Calculated properties

Task: estimate the MACE-MPA-0 (machine-learned potential) result for LiBiS2 (space group P4/mmm).
Answer: cell volume per atom 22.0 Å3/atom

Task: estimate the PET-OMAD-S (machine-learned potential) result for Zr4CN3 (space group C2/m).
Answer: ΔH_f -1.75 eV atom⁻¹

Q: What does LDA give for TiCuNiAl (space group P4mm)?
A: The D(E) averaged from about 0.4 eV below to about 0.4 eV above E_F is 0.868 states/eV per atom and the maximum spin magnetic moment on a single atom is 0.000 μ_B.

Q: What does HSE06@PBE give for an ultrathin sheet of WSeTe (bilayer, 180° twist, Te on top of Se) (remark: doubtful)?
A: The ionization potential is 5.44 eV.

Q: What does LDA give for a sheet of SnS2?
A: The electron affinity χ is 5.40 eV.

Task: estimate the r2SCAN+D3(BJ) result for an ultrathin sheet of CdCl2 (parallel-stacked bilayer, Cl on top of Cd).
Answer: ionization potential 8.35 eV

Q: What does PET-MAD-S 1.6 (machine-learned potential) give for HfTiBC (space group Pc) (2 + 2 superlattice) (remark: doubtful: it relaxed to a cell whose proportions differ from the given one's by over 8%)?
A: The ΔH_f is -0.69 eV atom⁻¹.

Q: What does PET-OMAD-S+D3(BJ) (machine-learned potential) give for a sheet of Al2SeS (two layers, turned 180°, Se over S)?
A: The bilayer binding energy is 0.303 J/m2.

Q: What does r²SCAN give for Cs2Pb2Br3Cl3 (space group R-3m) (1/1 SL)?
A: The cell volume per atom is 38.7 Å3/atom.

Task: estimate the PET-MAD-S 1.6 (machine-learned potential) result for SiGeN2O (space group Cm) (1/1 SL).
Answer: cell volume per atom 12.7 Å3/atom

Q: What does PBEsol give for Ca4P2O (space group I4/mmm)?
A: The effective mass of electrons is 0.28 m_0.

Q: What does PET-OMat-S (machine-learned potential) give for Mo2Ni2Cu2AlIr (space group Pmmm) (1/1 SL)?
A: The K_0 is 200 GPa.

Q: What does PBEsol give for BaSrZrSnO6 (space group P4mm) (1 + 1 superlattice)?
A: The effective mass of electrons is 0.32 m_0.

Q: What does PET-OMat-S (machine-learned potential) give for CoPtNi (space group Imm2)?
A: The ΔH_f is -0.08 eV atom⁻¹.

Task: estimate the PBE result for LaPt2GeSi (space group P4/nmm).
Answer: D(E) averaged from about 0.4 eV below to about 0.4 eV above E_F 0.516 states/eV per atom

Task: estimate the PBE result for In2GaAlSb2As2 (space group Pm) (1/1 SL).
Answer: ΔH_f -0.18 eV atom⁻¹

Q: What does rVV10 give for a sheet of CrSe2 (two layers, turned 180°, Se over Se)?
A: The a-axis length is 3.491 Å, the mean NN distance is 2.510 Å, the thickness t measured between outermost atomic centres is 9.509 Å and the distance between the centres of the two layers is 6.508 Å.

Q: What does PBE+D3(BJ) give for an ultrathin sheet of CuI (parallel-stacked bilayer, I on top of Cu)?
A: The a-axis length is 4.082 Å, the mean NN distance is 2.593 Å, the thickness t measured between outermost atomic centres is 10.96 Å and the distance between the centres of the two layers is 7.110 Å.

Task: estimate the PET-MAD-S 1.6 (machine-learned potential) result for Ta2Ti2Si3Ge (space group Pmm2) (2/2 SL).
Answer: ΔH_f -0.36 eV atom⁻¹

Task: estimate the LDA result for an ultrathin sheet of TaSSe (bilayer, 180° twist, Se on top of S) (remark: doubtful).
Answer: work function Φ 5.97 eV

Task: estimate the r²SCAN result for TiTaWVC2 (space group Pm) (2/2 SL).
Answer: cell volume per atom 12.5 Å3/atom

Q: What does rSCAN give for a sheet of GeSb2Se4 (remark: doubtful: it includes the strain energy of another functional's geometry)?
A: The ΔH_f is -0.21 eV atom⁻¹.

Q: What does SCAN give for a sheet of WS2 (two layers, turned 180°, S over S)?
A: The computed energy band gap is 1.80 eV.

Task: estimate the HSE06 result for GaAlAsP (space group Pm) (1/1 SL).
Answer: computed energy band gap 2.05 eV

Task: estimate the rSCAN result for Ti2TaNbCu4 (space group P4/mmm) (remark: doubtful: it includes the strain energy of another functional's geometry).
Answer: ΔH_f 0.08 eV atom⁻¹

Task: estimate the PET-OMAD-S (machine-learned potential) result for ScVGaAs (space group Pmn21).
Answer: K_0 118 GPa

Q: What does PBE+D3(BJ) give for an ultrathin sheet of ZrS2 (bilayer, one layer rotated by 180°, S directly above S)?
A: The bilayer binding energy is 0.270 J/m2.

Q: What does r²SCAN give for chalcopyrite AgInSe2 (space group I-42d)?
A: The hole eff. mass (directional harmonic avg.) is 0.152 m_0.

Task: estimate the MACE-MPA-0 (machine-learned potential) result for Ba3SrBiSb (space group Imm2) (1/1 SL).
Answer: Hill shear modulus 12.69 GPa, polycrystalline Young's modulus (Hill) 31.89 GPa and max. Γ phonon freq. (computed cell) 107.2 cm^-1

Q: What does PBEsol give for Mn6InGaC2 (space group R-3m) (2 + 2 superlattice)?
A: The density ρ is 8.066 g/cm^3, the mean NN distance is 2.055 Å, the a-axis length is 5.397 Å, the c lattice constant is 26.36 Å, the mean interatomic distance between indium and its 12 nearest neighbouring atoms is 2.725 Å and the mean interatomic distance between gallium and its 12 nearest neighbouring atoms is 2.667 Å.

Experimentally, HfCo2 (Fd-3m) has a volume of 13.68 Å³/atom (diffraction).
Q: What does PET-OMat-S (machine-learned potential) give for HfCo2 (space group Fd-3m)?
A: The cell volume per atom is 13.5 Å3/atom.

Task: estimate the AM05 result for ZrNbN2 (space group C2/m).
Answer: computed energy band gap 0.00 eV